How well do first-principles methods describe YMo3B7 (Pnma)?

### Volume
| source | value | notes |
|---|---|---|
| r²SCAN | 9.97 Å³/atom | calculated |
| expt. | 9.98 Å³/atom | diffraction |